PET-OMAD-S (machine-learned potential) run on CsCl-type InLa finished: elastic stiffness c11 = 37.36 GPa, elastic stiffness c12 = 57.02 GPa, elastic stiffness c44 = 28.50 GPa
LDA run on LiCNS in R3m, rhombohedral finished: hole conductivity effective mass (directional harmonic mean) = 1.199 mₑ
HSE06 run on tetradymite (Bi2Te2S) in R-3m, -3% uniaxial strain along [11-20], other dimensions held finished: theoretical lowest direct band-gap energy E_dir = 0.733 eV; vs expt.: unstrained Bi2Te2S (R-3m): band gap 0.22 eV (polycrystal, from the Seebeck coefficient against temperature)
LDA run on WPt2Cu in P4/mmm finished: formation energy from the elements = -0.28 eV per atom
LDA run on Sr3Se2Te in P-3m1, trigonal finished: frequency of the lowest Γ-point optical mode (negative values denote imaginary frequencies) = 75.06 cm^-1
RPA@r2SCAN run on lithium azide in R-3m, rhombohedral finished: formation energy from the elements = 0.01 eV per atom; vs expt.: LiN3 (C2/m): formation enthalpy 10.8 kJ/mol (298 K)
rSCAN run on IrZn6 in Fm-3m, cubic finished: DOS within ~0.2 eV of EF = 0.293 states/eV per atom
r2SCAN+D3(BJ) run on InScGaAl2N5 in Cm finished: theoretical lowest direct band-gap energy E_dir = 2.504 eV
PET-OMat-S (machine-learned potential) run on BaCu2HfS4 in I222, orthorhombic, uniaxial [100] strain of -1.2% finished: strain energy = 0.618 meV per atom, uniaxial normal stress (compression negative) = -0.692 GPa
r2SCAN run on Ba3SrI4Br4 in Pm finished: mean nearest-neighbour (NN) distance of barium for a coordination number of 9 = 3.516 Å, mean nearest-neighbour (NN) distance of strontium for a coordination number of 9 = 3.452 Å
PBEsol run on AlB3N3As in Cm, on the lattice of AlB3N3P finished: DOS within ~0.2 eV of EF = 0.159 states/eV per atom
r2SCAN+D3(BJ) run on GeO2 in I-42d finished: ε(0) = 4.9; vs expt.: GeO2 (P42/mnm): static permittivity 14.5 (single crystal, in the basal plane, infrared reflectance)
HSE06 run on ordered RhGa0.25Al0.75 in P4/mmm, tetragonal (remark: doubtful: it includes the strain energy of another functional's geometry) finished: formation energy from the elements = -1.25 eV per atom
r2SCAN+SOC run on LaSn2Ge2 in P-3m1, trigonal finished: mean atomic volume = 26.9 Å³ per atom
PBEsol run on Tl2ThSnS4 in P2/m, monoclinic finished: me* = 0.33 mₑ
PET-OMat-S (machine-learned potential) run on CsScSe2 in R3m, rhombohedral (remark: without LO-TO splitting) finished: highest phonon wavenumber at q = 0 (without LO–TO splitting) = 258 cm^-1